PBE0@PBE predicts that monoclinic CdMgW2O8 (cadmium magnesium tungsten oxide) in P2, no. 3 has a computed VBM–CBM gap of 5.5 eV.
PBE0@PBE predicts that orthorhombic Ge1 O4 Sn1 in Cmmm, no. 65 (+0.75% shear strain between [010] and [001]) has a computed VBM–CBM gap of 3.1 eV.
Measurements on PbSnO3 (Fd-3m) at ambient pressure find a band gap of 2.8 eV (powder, UV-vis diffuse reflectance). HSE06 predicts that cubic perovskite PbSnO3 in Pm-3m (at 2.5 GPa) has a computed VBM–CBM gap of 3.3 eV.
GLLB-SC predicts that tetragonal perovskite PbTiO3 (-2.4% biaxial strain in the (100) plane) has a computed VBM–CBM gap of 3.3 eV.
PBE+D4 gives tetragonal Ga2 P1 Sb1 in P-4m2, no. 115 (+1.5% biaxial strain in the (001) plane, other dimensions held) (remark: doubtful: so small a gap may close between the k-points) a computed VBM–CBM gap of 0.1 eV.
PBE predicts that tetragonal KSn2Cl5 (potassium tin chloride) in I4/mcm, no. 140 (at 4 GPa) has a computed VBM–CBM gap of 2.8 eV.
LDA gives YSc4InN6 in Cm a computed VBM–CBM gap of 0.4 eV.
HSE06 gives cubic Cs2AuInBr6 (cesium gold indium bromide) in Fm-3m, no. 225 (on the lattice of Cs2AgInBr6) a computed VBM–CBM gap of 0.0 eV.
In the lab, unstrained TiSi2 (Fddd) shows a band gap of 0 eV (a metal, no gap). PBEsol gives C54 TiSi2 (-2.4% biaxial strain in the (010) plane) a computed VBM–CBM gap of 0.0 eV.
vdW-DF-cx predicts that rhombohedral HfV2TiSi4 (hafnium vanadium titanium silicide) in R3m, no. 160 has a computed VBM–CBM gap of 0.0 eV.
LAK gives LaLuY2O6 in Pm (-3% uniaxial strain along [010], other dimensions held) a computed VBM–CBM gap of 4.5 eV.
rev-vdW-DF2 gives CrMoO6 in P21/m a computed VBM–CBM gap of 1.3 eV.
As measured, CuBi (NiAs type, P63/mmc) has a band gap of 0 eV (a metal, no gap). PBE predicts that cubic CuBi intermetallic in Fm-3m, no. 225 has a computed VBM–CBM gap of 0.0 eV.
PBEsol gives a nanosheet of S1 Se1 Ta1 a computed VBM–CBM gap of 0.0 eV.
AM05 gives monoclinic TiNbN2 (titanium niobium nitride) in C2/m, no. 12 (+1.5% uniaxial strain along [010], other dimensions held) a computed VBM–CBM gap of 0.0 eV.
revTPSS gives hexagonal Si1 Sn1 in P63mc, no. 186 a computed VBM–CBM gap of 0.2 eV.